DFT results

Q: What does r2SCAN give for the (100) YFe₄As₂ surface (P4₂/mnm, no. 136) (t_film = 7.1 Å) (remark: doubtful)?
A: The surface energy is 1.53 J/m2.

Task: estimate the r2SCAN result for DyAgSn (P63mc).
Answer: volume 24.0 Å³/atom

Q: What does PBEsol give for Mn incorporated on the Co sublattice in NbIrCo₄ (F4̄3m, no. 216) (sublattice concentration 1/16)?
A: The substitution energy is -0.13 eV.

Task: estimate the BLYP result for Nb₄NiInC₂ (P6̄m2, no. 187) (remark: doubtful: it includes the strain energy of another functional's geometry).
Answer: energy of formation -0.38 eV/atom

Q: What does HSE06 give for Co incorporated on the Rh sublattice in YRuRh₂C (Cmmm, no. 65) (sublattice concentration 1/12)?
A: The density of states within about 0.4 eV of the Fermi level is 0.247 states/eV per atom, the spin polarisation near the Fermi level is -32.92 %, the net spin moment of the cell is 5.287 μB and the largest spin moment on one atom is 2.007 μB.

Q: What does GAM give for B incorporated on the Zn sublattice in orthorhombic ZnSiN₂ (Pna2₁, no. 33) (sublattice concentration 1/8)?
A: The net spin moment of the cell is 1 μB and the largest spin moment on one atom is 0.078 μB.

Q: What does PBEsol give for GdYNb₂O₈ (I4̄m2, no. 119)?
A: The hole mass (harmonic mean over directions) is 1.595 m_e, the largest spin moment on one atom is 6.786 μB and the energy of mixing from GdNbO4 and YNbO4 in the I41/amd structure is 0.804 meV/atom.

Q: What does r2SCAN give for CsNa₂Ag₃P₂ (C2/m, no. 12)?
A: The volume is 24.7 Å³/atom.

Q: What does HSE06 give for Y substituting for Sr in SrCaAg2 (P4/mmm) (1 in 8)?
A: The density of states within about 0.4 eV of the Fermi level is 0.600 states/eV per atom.

Task: estimate the WC result for TiNb₄C₄ (I4/m, no. 87).
Answer: density of states within about 0.4 eV of the Fermi level 0.435 states/eV per atom

Q: What does HSE12s give for NbPdSi (P6̄2m, no. 189)?
A: The computed band gap is 0.00 eV.

Q: What does HSEsol give for Bi4MoWO12 (C2)?
A: The computed band gap is 3.00 eV.
When Bi4MoWO12 (alloy, Pca21) is measured, the band gap is 2.59 eV (diffuse reflectance).

Q: What does r²SCAN+rVV10 give for an isolated sheet of monoclinic 1T'-WTe₂ (1L)?
A: The work function is 4.65 eV.
In the lab, WTe2 (Pmn21) shows a work function of 4.9 eV ((001) face, laser ARPES).

Q: What does r2SCAN give for a neutral missing Ca atom (15-fold site) in Ca₂GaAl₂ (C2/m, no. 12) (30 atoms/cell)?
A: The density of states within about 0.4 eV of the Fermi level is 0.457 states/eV per atom.

Task: estimate the PBEsol result for Ge incorporated on the Al sublattice (site 3 of 4) in CdAl₄As₄S (R3m, no. 160) (sublattice concentration 1/16) (remark: doubtful: the moment doesn't fit the electron count, so bands are partly filled on this k-mesh).
Answer: net spin moment of the cell 0.696 μB and largest spin moment on one atom 0.101 μB

Task: estimate the r2SCAN result for Ga incorporated on the Hg sublattice in Cd₃HgSe₄ (Pmn2₁, no. 31) (sublattice concentration 1/4).
Answer: substitution energy -0.10 eV